Q: What does LDA give for PbWO3 (lead tungsten oxide) (Pm-3m)?
A: The electronic density of states near the Fermi level (within about 0.2 eV) is 0.394 states/eV per atom.

Task: estimate the vdW-DF2 result for Ir ((111) in-plane biaxial strain of -0.8%).
Answer: electronic density of states near the Fermi level (within about 0.2 eV) 1.134 states/eV per atom, average electron speed at the Fermi level 6.692 10⁵ m/s, direction-averaged ω_p 9.706 eV, basal-plane Drude plasma energy ħω_p 9.721 eV, Drude plasma energy ħω_p along the c axis 9.674 eV and ρ × λ (directional average) 3.898 10⁻¹⁶ Ω m²
As measured, Ir (Fm-3m) has a product of resistivity and mean free path of 3.8 10⁻¹⁶ Ω m² (film, 295 K, by Fuchs' model, Fuchs-Sondheimer fit of resistivity against thickness).

Task: estimate the rev-vdW-DF2 result for Mo5RuPtAl intermetallic (Pmm2).
Answer: electronic density of states near the Fermi level (within about 0.2 eV) 0.626 states/eV per atom

Task: estimate the HSE06 result for Zr3Te (zirconium telluride) (Pm-3m).
Answer: electronic density of states near the Fermi level (within about 0.2 eV) 0.956 states/eV per atom

Q: What does LAK give for NbMn (Pm-3m)?
A: The electronic density of states near the Fermi level (within about 0.2 eV) is 0.274 states/eV per atom and the average electron speed at the Fermi level is 6.792 10⁵ m/s.

Task: estimate the PBEsol result for Li3Au intermetallic (Fm-3m).
Answer: electronic density of states near the Fermi level (within about 0.2 eV) 0.330 states/eV per atom, average electron speed at the Fermi level 7.260 10⁵ m/s, direction-averaged ω_p 5.917 eV and ρ × λ (directional average) 12.39 10⁻¹⁶ Ω m²

Task: estimate the r²SCAN result for TaWGeSi3 (P4mm) ((100) in-plane biaxial strain of -1.6%).
Answer: electronic density of states near the Fermi level (within about 0.2 eV) 0.216 states/eV per atom, ΔE vs. the undeformed cell 9.296 meV per atom and average in-plane stress (σ_xx + σ_yy)/2 (tensile > 0) -6.950 GPa

Q: What does HSEsol give for Ge2SSeTe2 (P3m1)?
A: The electronic density of states near the Fermi level (within about 0.2 eV) is 0.587 states/eV per atom.